Calculated properties

With OFR2, we obtain for the Ti-Ag compound Ti3Ag (#223) (-1% (001) biaxial strain) a cell volume per atom of 16.2 Å3/atom. In experiments on unstrained Ti3Ag (P4/mmm), the volume is 17.31 Å³/atom (diffraction).
Calculations on the Ba-Ag-Au-Bi compound Ba2AgAu4Bi3 (#115) with rev-vdW-DF2 yield a cell volume per atom of 28.7 Å3/atom.
With PBEsol, we obtain for ZnSe (Fm-3m) (+1% biaxial strain in the (001) plane) a cell volume per atom of 18.5 Å3/atom. Experiment gives unstrained ZnSe (F-43m) a volume of 22.76 Å³/atom (diffraction).
Calculations on α-Pd3Nb with rev-vdW-DF2 yield a cell volume per atom of 15.4 Å3/atom. Experiment gives it a volume of 14.90 Å³/atom (diffraction).
With r²SCAN, we obtain for SrBi2O6 (P-31m) a cell volume per atom of 16.0 Å3/atom. In experiments on SrBi2O6 (P-31m), the volume is 15.77 Å³/atom (diffraction).
With HSE06, we obtain for LaNbO4 (I41/a) a cell volume per atom of 14.1 Å3/atom. Experimentally, LaNbO4 (C2/c) has a volume of 13.85 Å³/atom (diffraction).
Calculations on BiSbGeO5 (#8) (+0.8% [001] uniaxial strain) with CHGNet 0.3.0+D3(BJ) (machine-learned potential) yield a cell volume per atom of 14.1 Å3/atom.
Calculations on CdRb2F2Cl2 (#139) with r²SCAN yield a cell volume per atom of 23.7 Å3/atom.